Q: What does r2SCAN give for hexagonal AuCu72Si23 in P-6m2?
A: The ΔHf is -0.1 eV atom⁻¹.

Task: estimate the r2SCAN result for ZnAl2O4 spinel in Fd-3m.
Answer: G 110 GPa and elastic modulus 282 GPa
When ZnAl2O4 (Fd-3m) is measured, the shear modulus is 95.1 GPa (gahnite, Voigt-Reuss-Hill average, Brillouin scattering) and the Young's modulus is 282 GPa (polycrystal).